Simulation summary

With DFT-HSE06, we obtain for La3Mg2Ga (space group P-3m1) a lowest zone-center optical phonon frequency (negative if imaginary) of 57.34 cm⁻¹.
With DFT-HSE06, we obtain for magnesium orthogermanate (Mg₂GeO₄) (space group I4̄2m) a volume per atom of 13.4 Å3/atom. In the lab, Mg2GeO4 (Fd-3m) shows a volume of 10.01 Å³/atom (diffraction).
With DFT-r2SCAN, we obtain for O6 Sc2 Sn1 Zn1 (space group R3) (under uniaxial strain of -1% in the [0001] direction) a mean lateral strain ε_lat of 0.243 %.
With AM05, we obtain for Ba1 Cu2 In1 (space group Pmma) (remark: doubtful: it includes the strain energy of another functional's geometry) a formation enthalpy of -0.10 eV per atom.
Calculations on Mg1 Nb2 S6 (space group C2/m) with MS0 yield a directional harmonic mean hole mass ⟨1/mh*⟩⁻¹ of 1.270 m0.
With N12, we obtain for Cu2Ga2STe3 (space group C2) (-1% biaxial strain in the (001) plane) a volume per atom of 24.3 Å3/atom.
With DFT-HSE06, we obtain for zinc-blende ZnS ((110)-plane biaxial strain: +0.8%) a calculated lowest direct bandgap of 3.219 eV, a total energy per atom referenced to zero strain of 0.872 meV per atom and a mean biaxial stress (tension positive) of 1.128 GPa. Experimentally, unstrained ZnS (β, zincblende, F-43m) has a band gap of 3.84 eV.
Calculations on Cs1 Mg1 Sb1 (space group P4/nmm) with DFT-PBEsol yield a calculated lowest direct bandgap of 0.860 eV.
With DFT-HSE06, we obtain for NiAs-type scandium monotelluride (under uniaxial strain of -1% in the [11̄00] direction) a volume per atom of 25.2 Å3/atom.
With HSEsol, we obtain for O7 Si2 Sr1 Zr1 (space group C2) ((001)-plane biaxial strain: -1%) a calculated lowest direct bandgap of 6.635 eV.
With DFT-PBEsol, we obtain for RbAu (space group Fm-3m) a volume per atom of 40.5 Å3/atom. Experiment gives RbAu (Pm-3m) a volume of 34.41 Å³/atom (293 K, diffraction).
Calculations on Al2 Au2 S3 Se1 (space group P1) with SevenNet-0 (machine-learned potential) yield a formation enthalpy of -0.64 eV per atom.